| compound | space group | method | volume per atom [Å³/atom] | experiment |
|---|---|---|---|---|
| orthorhombic Na₂WO₄ | Cmcm, #63 | r²SCAN | 15.0 | Na2WO4 (Fd-3m): volume = 13.59 Å³/atom (298 K, diffraction) |